DFT results

Formula, Space group, Case, Functional, Result, measured
rhombohedral TlLuTeSe, R3m, -, r²SCAN+rVV10, ΔHf -1.3 eV per atom, -
AgSnP2Se6, C2, -, optB86b-vdW, theoretical band gap of the free-standing monolayer 0.00 eV, -
orthorhombic Na₂GeO₃, Cmc2₁, -, DFT-PBE, V/N 14 Å³/atom, volume = 13.83 Å³/atom (diffraction)
orthorhombic Cs₄Cr₆S₇, Amm2, -, r²SCAN+rVV10, largest site-resolved magnetic moment 3.06 μB; saturation magnetisation μ_0M_s 0.00 T; FM stabilisation energy against the most favourable competing order -338 meV per magnetic atom, -
Ba3MnNb2O9, P-3m1, -, DFT-PBE, calculated density 6.18 g/cm3; formation energy with respect to competing phases -5 meV per atom; cohesive energy (E_coh) 6.18 eV per atom, "density = 6.337 g/cm³ (perovskite, theoretical density from lattice constants)"
LiVF5, C2/c, -, r²SCAN+U, ΔHf -3.1 eV per atom, -
orthorhombic Ru₄OsIr₃, Cmmm, -, DFT-PBE, ΔHf 0.0 eV per atom, -
hexagonal HoRhSn, P-62m, -, DFT-r2SCAN, V/N 21 Å³/atom, volume = 20.66 Å³/atom (diffraction)
monoclinic NaPbSbTe₃, Cm, -, r²SCAN+rVV10, V/N 32 Å³/atom, -
RbKTe, P4/nmm, -, DFT-PBE, net magnetic moment μ 0.0 μB/atom, -
tetragonal Cs₂NaBiI₆, I4/m, -, DFT-HSE06, theoretical electronic band gap 3.2 eV, -
monoclinic Cs₂FeO(PO₄), Cc, -, r²SCAN+U, ΔHf -2.3 eV per atom, -
tetragonal SrAu₂S₂, I4₁/amd, -, DD-r²SCANH with spin-orbit coupling, Eg^dir − Eg (DD-r2SCANH) 0.00 eV, -
Tc3Rh, P63/mmc, -, DFT-r2SCAN, G 164 GPa; Young's modulus 417 GPa, -
monoclinic Li₆Mn₂O₅, C2, -, DFT-r2SCAN, largest site-resolved magnetic moment 3.75 μB; saturation magnetisation μ_0M_s 0.00 T; FM stabilisation energy against the most favourable competing order -230 meV per magnetic atom, -
TlCoBr3, R-3c, transition: Néel, "r²SCAN linear response, Monte Carlo", Néel point calculated by the linear-response method 286 K, -
rhombohedral Gd₂Y₃P₄, R-3m, -, r²SCAN+rVV10, net magnetic moment μ 0.0 μB/atom, -
orthorhombic SrFeON, I2₁2₁2₁, -, DFT-r2SCAN, V/N 15 Å³/atom, -
tetragonal Ba₃PbO₅, P4/mmm, -, "r²SCAN, harmonic", "softest optical mode frequency at the Γ point (r2SCAN, negative for an unstable mode) -75 cm-1; largest vibrational wavenumber at the Brillouin-zone centre (r2SCAN, LO shift omitted) 619 cm-1; ω_min at cell-doubling q-points (r2SCAN, negative if imaginary) -79 cm-1; max. imag. phonon freq. (r2SCAN, listed as negative, 0 if none) -79 cm-1; r²SCAN maximum phonon frequency ω_max 694 cm-1", -
HfFeSi, Pnma, -, "PBEsol+DMFT at 600 K with a fixed double counting, paramagnetic", DMFT gap in the paramagnetic phase 0.0 eV; DMFT mass enhancement 1.3; γ_DMFT per f.u. 3.6 mJ/(mol K²); maximum DMFT instantaneous local moment √⟨m_z²⟩ 1.75 μB; maximum persistent local magnetic moment along one axis in the paramagnetic state (DMFT) 0.2 μB, -
ferroelectric alpha-K₂ZnBr₄, P2₁, -, DFT-PBE, calculated density 3.05 g/cm3; formation energy with respect to competing phases -26 meV per atom; cohesive energy (E_coh) 2.62 eV per atom, -
tetragonal YCoB, P4/nmm, -, DFT-PBE, calculated density 5.55 g/cm3; formation energy with respect to competing phases -13 meV per atom; cohesive energy (E_coh) 5.65 eV per atom; DOS(EF) 0.55 per eV per atom, -
hexagonal NaCuSb, P6₃/mmc, -, DFT-r2SCAN, V/N 24 Å³/atom, -
NiF3, P321, -, r²SCAN+U, theoretical Eg (direct) 0.34 eV, -
tetragonal CsF₂, I4/mmm, -, DFT-r2SCAN, ΔHf -2.0 eV per atom, -
LiCaBi, P4/nmm, -, DFT-r2SCAN, V/N 26 Å³/atom, -
rhombohedral RbAgLa₂Se₄, R3m, -, r²SCAN+rVV10, ΔHf -1.8 eV per atom, -
monoclinic SiH₃I, P2₁/c, -, r²SCAN+rVV10, ΔHf -0.1 eV per atom, -
monoclinic NaZnB₂O₄F, P2₁, -, r²SCAN+rVV10, ΔHf -2.4 eV per atom, -
monoclinic Na₂CoF₆, P2₁/c, -, r²SCAN+U, calculated density 3.16 g/cm3; formation energy with respect to competing phases -67 meV per atom, -
cubic Fr₂GeH₆, Fm-3m, -, r²SCANh, theoretical electronic band gap 2.3 eV, -
orthorhombic Cs₂PdBr₄, Cmce, spin polarization neglected, r²SCAN+rVV10, V/N 36 Å³/atom, -